DFT results

With r2SCAN, we obtain for the (20-1) surface of ScNb11N20 (Pm) a surface energy γ of 0.9 J m⁻².
Calculations on Y3SbO7 (Cmcm, orthorhombic) with r2SCAN yield a mass per unit volume of 5.72 g/cm³ and a crystal binding energy relative to isolated atoms of 6.41 eV/atom.
Calculations on La3RuPt2In3 (P-6, hexagonal) with r2SCAN yield a modulus of rigidity of 29 GPa and a Young's modulus of 78 GPa.
With r2SCAN, we obtain for Ti2V2Mn3Co (R-3m, rhombohedral) a calculated bandgap of 0.0 eV.
Calculations on Sc6Al4N3 (P4/mmm) with r2SCAN yield a cell volume per atom of 15 A^3/atom.
Calculations on KPd8Se4Br8 (P-4m2, tetragonal) with r2SCAN yield a modulus of rigidity of 6 GPa and a Young's modulus of 15 GPa.
With r2SCAN, we obtain for a Zr2N(001) slab (I41/amd, tetragonal) a surface energy γ of 1.8 J m⁻².
With r2SCAN, we obtain for La4Ti3O12 (P-1, triclinic) a cell volume per atom of 13 A^3/atom. In the lab, La4Ti3O12 (R-3) shows a volume of 12.33 Å³/atom (diffraction).
Calculations on Cu5AlS4 (I-4, tetragonal) with DD-RSH-CAM with spin-orbit coupling yield a calculated bandgap of 3.2 eV.
Calculations on Bi3CuO6 (P2/c, monoclinic) with r2SCAN+U yield a cell volume per atom of 15 A^3/atom.
Calculations on Lu2Ir3Al9 (Cmcm, orthorhombic) with r2SCAN yield a majority-minus-minority spin polarisation of the current of 0.00 %, a smallest principal value of the plasma frequency tensor of 2.38 eV, an ωp (maximum over directions) of 3.98 eV, a ρ0λ of 21.8 10⁻¹⁶ Ω m², a resistivity–mean free path product along the most favorable axis of 16.8 10⁻¹⁶ Ω m² and a resistivity–mean free path product along the least favorable axis of 43.7 10⁻¹⁶ Ω m².
With r2SCAN+rVV10, we obtain for Zn2GaPN4 (I-4, tetragonal) a magnetic moment per atom of 0.0 Bohr magnetons per atom.